formula; symmetry; system; theory; result; lab value
BaI4O12Pd; P1; F dopant on an O site (site 4 of 12), doped with 8.33% fluorine; HSEsol; "calculated widest gap near the Fermi level 1.703 eV; calculated gap between filled and empty levels 1.703 eV; net spin moment of the cell 1 μB; largest spin moment on one atom 0.478 μB"; undoped BaI4O12Pd (P1): band gap = 1.97 eV (UV-vis diffuse reflectance)
PtSe8SnZr2; P3m1; neutral O interstitial, periodic cell with 36 atoms; HSE06+D3(BJ); "calculated widest gap near the Fermi level 0.357 eV; calculated gap between filled and empty levels 0.357 eV"; -
RbVP2S7; C2; -; HSE06; "calculated widest gap near the Fermi level 2.333 eV; calculated gap between filled and empty levels 2.333 eV; largest spin moment on one atom 1.842 μB"; -
B2C2Mg; Pnnm; neutral C-site vacancy, periodic cell with 60 atoms; r2SCAN; "calculated widest gap near the Fermi level 0.896 eV; calculated gap between filled and empty levels 0.038 eV"; -
Ag2BiSbSe4; Imma; -; HSE06; "calculated widest gap near the Fermi level 0.670 eV; calculated gap between filled and empty levels 0.670 eV"; -
AlN6Sc2Y3; C2/m; neutral Sc-on-Y antisite (site 2 of 2), periodic cell with 36 atoms; HISS; "calculated widest gap near the Fermi level 1.804 eV; calculated gap between filled and empty levels 1.804 eV"; -
Cd8SeTe7; R3m; neutral Te-site vacancy (site 4 of 7), periodic cell with 48 atoms; HSE06; "calculated widest gap near the Fermi level 1.340 eV; calculated gap between filled and empty levels 1.340 eV"; -
orthorhombic Ba2SiO4; Pnma; Bi substituting for Si, 1 in 4; HSE06; "calculated widest gap near the Fermi level 2.176 eV; calculated gap between filled and empty levels 1.800 eV; net spin moment of the cell 1 μB; largest spin moment on one atom 0.331 μB"; -
CaO12Pd3Ti4; Im-3; -; WC; "calculated widest gap near the Fermi level 0.521 eV; calculated gap between filled and empty levels 0.521 eV"; -
Al5AsGaP5; Pm; -; HSE06; "calculated widest gap near the Fermi level 2.133 eV; calculated gap between filled and empty levels 2.133 eV"; -
Cu4In3AlO8; C2/m; neutral Cu vacancy (2-fold site), 32-atom cell; PBEsol; "calculated widest gap near the Fermi level 0.835 eV; calculated gap between filled and empty levels 0.000 eV"; -
CoSb2-type IrN2; -; -; LDA; "calculated widest gap near the Fermi level 0.360 eV; calculated gap between filled and empty levels 0.360 eV"; -